Calculated properties

r²SCAN+U predicts that CoCrO$_5$Sr$_2$ in #46 has a crystallographic density D$_x$ of 4.87 g/cm3 and a D(E$_F$) of 0.14 per eV per atom. PBE gives Ga$_2$N$_3$NbZr$_4$ in #160 a shear modulus μ of 101 GPa and a modulus of elasticity of 251 GPa. HSE06 predicts that CuO$_2$Rb$_3$ in #136 has a calculated energy gap of 3.05 eV. r2SCAN gives CeFeB2 in Pnma a shear modulus μ of 109 GPa and a modulus of elasticity of 270 GPa. r2SCAN predicts that ordered Cs$_{0.5}$Na$_{0.5}$F in #33 has an atomic volume of 23.2 Å^3/atom. r2SCAN gives CsFe$_2$KS$_4$ in #5 an atomic volume of 27.8 Å^3/atom. r²SCAN+rVV10 gives CsZrBr3 in P-6m2 a maximum atomic magnetic moment μ$_{max}$ of 0.53 μB, a magnetization of 0.00 T and an E(lowest non-FM order) − E(FM) of -6 meV per magnetic atom. Boltzmann equation in r²SCAN predicts that CsSn$_2$Te$_6$Tl in #1 (temperature: 200) has an average κ$_L$ at 200 K (BTE, r2SCAN) of 0.20 W/(m·K), a r2SCAN BTE phonon thermal conductivity κ$_{ph}$ in the direction of poorest heat conduction at 200 K of 0.17 W/(m·K), a r2SCAN Boltzmann-transport lattice thermal conductivity anisotropy (highest/lowest direction) at 200 K of 1.44, a mean ratio of phonon line width to phonon frequency at 200 K (DFT-BTE, r2SCAN) of 4.9 % and an off-diagonal fraction κ$_{OD}$/κ$_L$ at 200 K (BTE, r2SCAN) of 28 %. r2SCAN gives NiO$_3$Rb$_2$ in #63 a heat of formation of -1.21 eV atom⁻¹. Experiment gives AlFe0.5Ni0.5 (alloy, Pm-3m) a formation enthalpy of -0.4612 eV/atom (high-temperature direct synthesis calorimetry). r2SCAN gives FeNiAl2 in Pmmm a heat of formation of -0.44 eV atom⁻¹. In the lab, K0.5Bi0.5TiO3 (alloy, tetragonal, P4mm) shows a density of 5.77 g/cm³ (ceramic, 298 K, X-ray density, powder XRD Rietveld). r²SCAN+rVV10 gives BiKO$_6$Ti$_2$ in #107 a crystallographic density D$_x$ of 5.82 g/cm3, a formation energy with respect to competing phases of 2 meV atom⁻¹ and an atomisation energy per atom of 5.76 eV atom⁻¹. r2SCAN gives BCU$_2$ in #11 an atomic volume of 14.3 Å^3/atom. r2SCAN gives B$_4$Mn$_3$Mo in #6 a net magnetic moment μ of 0.94 Bohr magnetons per atom. HSE06+D3 predicts that AgGaGeTe$_4$ in #82 has a net magnetic moment μ of 0.00 Bohr magnetons per atom. r2SCAN predicts that CaBeH4 in I41/amd has a crystallographic density D$_x$ of 1.36 g/cm3, a formation energy with respect to competing phases of 48 meV atom⁻¹ and an atomisation energy per atom of 2.95 eV atom⁻¹. HSE06 predicts that Al$_2$CaO$_6$Th in #26 has a heat of formation of -3.38 eV atom⁻¹. Experiment gives CrPSe3 (C2/m) an ordered moment of 3.2 μB (for Cr, 25 K, neutron powder diffraction). PBE predicts that CrPSe$_3$ in #43 has a maximum atomic magnetic moment μ$_{max}$ of 2.83 μB, a magnetization of 0.30 T and an E(lowest non-FM order) − E(FM) of 38 meV per magnetic atom. r²SCAN+rVV10 predicts that Na$_2$O$_6$TcW in #14 has a heat of formation of -2.16 eV atom⁻¹. r2SCAN gives BiCsF$_7$Lu in #1 (no spin) a crystallographic density D$_x$ of 6.07 g/cm3 and an atomisation energy per atom of 4.75 eV atom⁻¹. r2SCAN gives AuLaTe in #62 (remark: the crystal is unstable) an energy required to release solid Te of 1.26 eV atom⁻¹. r2SCAN predicts that Co$_2$Fe$_3$Ga in #99 has a heat of formation of -0.17 eV atom⁻¹. r2SCAN gives LiSc2BCl2 in P-3m1 a bulk modulus of 57 GPa. PBE predicts that Pd$_6$RhSc in #225 has a crystallographic density D$_x$ of 10.55 g/cm3, a formation energy with respect to competing phases of 13 meV atom⁻¹, an atomisation energy per atom of 4.43 eV atom⁻¹ and a D(E$_F$) of 1.22 per eV per atom. r²SCAN+U predicts that F$_4$Mo in #69 has a maximum atomic magnetic moment μ$_{max}$ of 1.03 μB and a magnetization of 0.00 T.